GGA-PBEsol gives wurtzite SiGe a calculated smallest direct gap of 0.380 eV.
PET-OMat-S (machine-learned potential) predicts that NiPtCoRu (Pmmm, no. 47) (remark: not the ground state) has a lowest Γ-point phonon frequency excluding acoustic modes (imaginary reported as negative) of 116.7 1/cm.
GGA-PBEsol predicts that Al2AsP (R3m, no. 160) (under biaxial strain of +0.5% in the (11-20) plane) has a calculated energy band gap of 1.16 eV.
SevenNet-0 (machine-learned potential) gives Ca2LaSiP (P4mm) an E_f of -0.34 eV per atom.
GGA-PBE predicts that PbSi4C5 (R3m) (+2.4% biaxial strain in the (0001) plane, other dimensions held) has a directionally averaged hole effective mass (harmonic mean) of 0.615 m_e, a total energy per atom referenced to zero strain of 18.48 meV per atom and a half-trace of the in-plane stress tensor (compression negative) of 10.03 GPa.
PW91 predicts that a sheet of PTeAsSe2 (+6% uniaxial strain in its plane, at right angles to a shortest lattice vector, other dimensions held) (remark: doubtful: the k-points may have missed a band edge, or a crossing of bands) has an IP of 4.51 eV.
GGA-PBE gives Fe7MnN2 (P4/mmm, no. 123) a magnetic moment of 2.05 μB/atom.
r²SCAN+rVV10 gives Sc3InAlN5 (R3m) a calculated smallest direct gap of 2.038 eV.
PW91 predicts that SnTi2 (P6_3/mmc, no. 194) has a calculated energy band gap of 0.00 eV.
PBE+D3(BJ) predicts that SnMgO2 (P4mm, no. 99) has a density ρ of 4.252 g/cm³, an average nearest-neighbor distance ⟨dNN⟩ of 2.055 Å, a unit cell dimension a of 3.865 Å, a length of lattice vector c of 4.576 Å and an avg. NN distance at the Mg site (4 neighbors) of 2.001 Å.
PET-MAD-S 1.6 (machine-learned potential) gives SnTiSr2O6 (Fm-3m, no. 225) (under biaxial strain of +1% in the (001) plane) a mean atomic volume of 12.9 A^3/atom.
DFT-LDA gives Ag2HgSiO4 (Pc) (+0.8% uniaxial strain along [010]) a calculated energy band gap of 0.00 eV.
r²SCAN+rVV10 predicts that Cd4SeTe3 (Pmm2, no. 25) (under biaxial strain of -1.5% in the (100) plane) has a directionally averaged hole effective mass (harmonic mean) of 0.219 m_e.
DFT-LDA gives 3C-GaP (under biaxial strain of -2% in the (110) plane) a calculated smallest direct gap of 1.825 eV. When unstrained GaP (F-43m) is measured, the smallest direct gap is 2.78 eV (E0 end point of the alloy series).
r²SCAN predicts that NaCl-type NdTe has a mean atomic volume of 33.3 A^3/atom. When it is measured, the volume is 30.69 Å³/atom (diffraction).
DFT-LDA gives MoReTe4 (P-6m2, no. 187) a mean atomic volume of 23.7 A^3/atom.